Calculated properties

Calculations on Al1 In1 P1 Sb1 (space group P21/m) with r2SCAN meta-GGA yield a formation energy of -0.15 eV/atom.
Calculations on Cs2TeI6 (space group Fm-3m) with N12 yield a formation energy of -0.81 eV/atom.
Calculations on Al4 Fe1 Sc2 Sn2 (space group I4/mmm) with DFT-LDA yield a formation energy of -0.54 eV/atom.
With r2SCAN meta-GGA, we obtain for V2Al (space group I4/mmm) a formation energy of -0.23 eV/atom.
Calculations on ordered Ta2.5Nb2.5Mn (space group Pmmm) with DFT-LDA (remark: doubtful: it includes the strain energy of another functional's geometry) yield a formation energy of 0.01 eV/atom.
With PET-MAD-S 1.6 (machine-learned potential), we obtain for BaIrSn (space group P4/nmm) a formation energy of -0.52 eV/atom.
With OFR2, we obtain for MnPt2Sb (space group I4/mmm) a formation energy of -0.24 eV/atom.
With MACE-MPA-0 (machine-learned potential), we obtain for Al1 N2 Ti1 (space group R-3m) a formation energy of -1.41 eV/atom.
With vdW-DF-cx, we obtain for Pd2Pt6In (space group Imm2) (remark: doubtful: it includes the strain energy of another functional's geometry) a formation energy of -0.18 eV/atom.
With DFT (PBEsol), we obtain for Cu2FeSnS4 (space group I-42m) (remark: not the ground state) a formation energy of -0.35 eV/atom. Measurements on it find a formation enthalpy of -417.3 kJ/mol, or -0.5406 eV/atom (298.15 K, calorimetry of reaction from binary sulfides).
With HSE06 hybrid DFT, we obtain for Sn1 Te3 (space group P4/mmm) (remark: doubtful: it includes the strain energy of another functional's geometry) a formation energy of -0.05 eV/atom.
With mBEEF, we obtain for Sn7C (space group Pm) (remark: doubtful: it includes the strain energy of another functional's geometry) a formation energy of 0.42 eV/atom.